Compound; Space group; Case; Theory; Remark; Result; experimental value
CsRbLi4Br6; No. 12; -; DFT (PBE); -; hole mass (harmonic mean over directions) 0.987 m_e; -
Na2GeO3; No. 36; +3% biaxial strain in the (001) plane; GLLB-SC; -; hole mass (harmonic mean over directions) 3.780 m_e; -
GeSi5C6; No. 156; -; GFN1-xTB (tight binding); -; hole mass (harmonic mean over directions) 1.054 m_e; -
SrSnSe2; No. 227; -; DFT (PBEsol); -; hole mass (harmonic mean over directions) 0.683 m_e; -
Tl2Te5; I4/m; -; DFT (PBE); -; hole mass (harmonic mean over directions) 0.266 m_e; -
CsLuS2O8; No. 12; +1.5% biaxial strain in the (100) plane; DFT (r2SCAN); doubtful; hole mass (harmonic mean over directions) 3.711 m_e; -
InScN2; No. 156; on the lattice of YScN2; r²SCAN+rVV10; -; hole mass (harmonic mean over directions) 0.446 m_e; -
W2Mo2STe7; No. 6; +2% uniaxial strain along [100], other dimensions held; DFT (LDA); -; hole mass (harmonic mean over directions) 2.054 m_e; -
Ge3Si7; No. 44; -1.5% biaxial strain in the (001) plane; revTPSS; doubtful: the gap is so narrow that the bands may be inverted; hole mass (harmonic mean over directions) 0.186 m_e; -
In3Ga5N8; No. 6; -; DFT (PBEsol); -; hole mass (harmonic mean over directions) 0.263 m_e; -
KHF2; No. 140; +0.75% uniaxial strain along [100]; DFT (r2SCAN); doubtful; hole mass (harmonic mean over directions) 4.723 m_e; -
fluorite CdF2; Fm-3m; -4.5% uniaxial strain along [110]; WC; doubtful; hole mass (harmonic mean over directions) 2.171 m_e; -
Bi3AlO6; No. 44; -; DFT (PBE); doubtful; hole mass (harmonic mean over directions) 0.842 m_e; -
In2GaAlAs2P2; Pmm2; +4.5% shear strain between [100] and [010]; DFT (r2SCAN); -; hole mass (harmonic mean over directions) 0.196 m_e; -
Sc2AlGaO6; Cm; +2.4% biaxial strain in the (010) plane, other dimensions held; DFT (PBE); doubtful; hole mass (harmonic mean over directions) 3.105 m_e; -
RbTlO; No. 129; -; revPBE+D3(BJ); doubtful: it relaxed to a cell whose proportions differ from the given one's by over 8%; "hole mass (harmonic mean over directions) 4.433 m_e; elastic constant C11 12.43 GPa; elastic constant C12 12.86 GPa; elastic constant C13 0.69 GPa; elastic constant C33 5.11 GPa"; -
GeTi3O8; No. 149; -4.5% uniaxial strain along [0001], other dimensions held; DFT (r2SCAN); doubtful; hole mass (harmonic mean over directions) 2.624 m_e; -
Pb2BiNbO6; No. 38; -3% biaxial strain in the (010) plane, other dimensions held; mBJ; -; hole mass (harmonic mean over directions) 0.728 m_e; -
CdS; No. 186; -; DFT (PBEsol); -; hole mass (harmonic mean over directions) 0.286 m_e; CdS (wurtzite, zincblende): hole mass 0.8 m_e (300 K)
TiO2; No. 227; -1.2% biaxial strain in the (001) plane; DFT (PBEsol); doubtful; hole mass (harmonic mean over directions) 1.270 m_e; unstrained TiO2 (anatase, I41/amd): hole mass 0.8 m_e (298 K)
Zr2S3Se; -; free-standing 2D crystal, +1.6% biaxial strain in its plane; LDA+SOC; doubtful; hole mass (harmonic mean over directions) 1.443 m_e; -
Cu2GaScO4; No. 164; -; DFT (PBEsol); doubtful; hole mass (harmonic mean over directions) 1.180 m_e; -
CSiO4; I41md; +2.4% uniaxial strain along [110]; DFT (r2SCAN); -; "hole mass (harmonic mean over directions) 2.270 m_e; energy relative to the unstrained cell 1.673 meV/atom; uniaxial stress, positive in tension 2.638 GPa"; -
xenotime-type ScPO4; -; +1% biaxial strain in the (001) plane, other dimensions held; DFT (PBEsol); -; "hole mass (harmonic mean over directions) 2.455 m_e; energy relative to the unstrained cell 1.662 meV/atom; mean in-plane stress, positive in tension 3.077 GPa"; -
LiLu4ScS8; No. 216; -; optB88-vdW; -; hole mass (harmonic mean over directions) 0.699 m_e; -
TlO4I; No. 216; -; DFT (r2SCAN); doubtful; hole mass (harmonic mean over directions) 2.435 m_e; -
orthorhombic GeS; -; -; rev-vdW-DF2; -; hole mass (harmonic mean over directions) 0.448 m_e; hole mass 1.59 m_e (orthorhombic layered, along b, 77 K, ARPES)
CaCdZn2O4; No. 38; +1.5% biaxial strain in the (010) plane; DFT (r2SCAN); -; hole mass (harmonic mean over directions) 0.743 m_e; -
BN; No. 187; -; GLLB-SC; doubtful; hole mass (harmonic mean over directions) 1.496 m_e; -
BaCaTi2O6; P4mm; +2% uniaxial strain along [110]; MS2; -; hole mass (harmonic mean over directions) 1.528 m_e; -
Zn3GaAlO6; R3m; +3% uniaxial strain along [0001]; DFT (PBE); -; hole mass (harmonic mean over directions) 1.171 m_e; -
WSe3; No. 130; -; LAK; -; hole mass (harmonic mean over directions) 0.893 m_e; -